Calculated properties

When Fe2NiSn [P4/mmm] (on the lattice of Ir2NiSn) is calculated with MACE-MPA-0 (machine-learned potential) (remark: without LO-TO splitting), the top optical phonon is 226 cm⁻¹.

When monoclinic Pb2P2O7 [C2/m, monoclinic] is calculated with GGA-PBEsol (remark: without LO-TO splitting), the top optical phonon is 1037 cm⁻¹.

We ran LDA on orthorhombic Si2GeSn [Pmm2, orthorhombic] (+4.5% biaxial strain in the (001) plane) (remark: without LO-TO splitting) and found that its top optical phonon is 402 cm⁻¹.

We ran r²SCAN on rhombohedral CsLiInBi [R3m, rhombohedral] (remark: without LO-TO splitting) and found that its top optical phonon is 324 cm⁻¹.

We ran PET-OMat-S (machine-learned potential) on orthorhombic HfTa2Cu3Zn6 [Cmm2, orthorhombic] (remark: without LO-TO splitting) and found that its top optical phonon is 197 cm⁻¹.

We ran PET-MAD-S 1.6 (machine-learned potential) on dhcp Al (+1.5% biaxial strain in the (0001) plane) (remark: without LO-TO splitting) and found that its top optical phonon is 342 cm⁻¹.

When ScMnH5 [C2/c] is calculated with GGA-PBEsol (remark: without LO-TO splitting), the top optical phonon is 2020 cm⁻¹.

We ran MACE-MPA-0 (machine-learned potential) on MnCr2SnSe6 [R3] (remark: without LO-TO splitting) and found that its top optical phonon is 195 cm⁻¹.

As measured, GeO2 (rutile, P42/mnm) has a highest zone-centre phonon of 870 cm⁻¹ (B2g Raman). When α-cristobalite GeO2 [P41212] is calculated with HSE (remark: without LO-TO splitting), the top optical phonon is 980 cm⁻¹.

We ran EAM (force field) on tetragonal WMo2Ni [P4/mmm, tetragonal] (remark: without LO-TO splitting) and found that its top optical phonon is 203 cm⁻¹.

When monoclinic Y4Co2Sn5 [C2/m, monoclinic] is calculated with SevenNet-0 (machine-learned potential) (remark: without LO-TO splitting), the top optical phonon is 199 cm⁻¹.

When FeCo3Au3 [R3m] is calculated with EAM (force field) (remark: without LO-TO splitting), the top optical phonon is 252 cm⁻¹.

We ran PET-MAD-S 1.6 (machine-learned potential) on Ag2HgSiSTe3 [Cm] (remark: without LO-TO splitting) and found that its top optical phonon is 516 cm⁻¹.

Measurements on unstrained SiC (3-layer polytype, F-43m) find a highest zone-centre phonon of 795 cm⁻¹ (Raman). When 21H-SiC [P3m1] (-3% biaxial strain in the (0001) plane) is calculated with GGA-PBEsol (remark: without LO-TO splitting), the top optical phonon is 986 cm⁻¹.

When Ca3SiO5 [I4/mcm] is calculated with MACE-MPA-0 (machine-learned potential) (remark: without LO-TO splitting), the top optical phonon is 945 cm⁻¹.

We ran PET-MAD-S 1.6+D3(BJ) (machine-learned potential) on monoclinic C18Cl12 [C2/c, monoclinic] (remark: without LO-TO splitting) and found that its top optical phonon is 1517 cm⁻¹.

We ran PET-OMat-S (machine-learned potential) on orthorhombic AlMo5W3 [Imm2, orthorhombic] (remark: without LO-TO splitting) and found that its top optical phonon is 309 cm⁻¹.

When triclinic PdInCl6 [P-1, triclinic] is calculated with PET-OMAD-S (machine-learned potential) (remark: without LO-TO splitting), the top optical phonon is 306 cm⁻¹.

We ran PET-OMat-S (machine-learned potential) on hexagonal Ti6RuTeSe [P-6, hexagonal] (remark: without LO-TO splitting) and found that its top optical phonon is 298 cm⁻¹.

When trigonal CaCu2AsSb [P3m1, trigonal] is calculated with PET-OMat-S (machine-learned potential) (remark: without LO-TO splitting), the top optical phonon is 233 cm⁻¹.

We ran HSE on Ga4AlInN6 [Cmmm] (+0.8% uniaxial strain along [001]) (remark: without LO-TO splitting) and found that its top optical phonon is 706 cm⁻¹.

When orthorhombic CoCuAl [Imma, orthorhombic] is calculated with EAM (force field) (remark: without LO-TO splitting), the top optical phonon is 371 cm⁻¹.

When tetragonal GeSnSTe [P4/mmm, tetragonal] is calculated with PET-MAD-S 1.6 (machine-learned potential) (remark: without LO-TO splitting), the top optical phonon is 118 cm⁻¹.

We ran Stillinger-Weber (force field) on trigonal Cd7HgS6Se2 [P3m1, trigonal] (remark: without LO-TO splitting) and found that its top optical phonon is 377 cm⁻¹.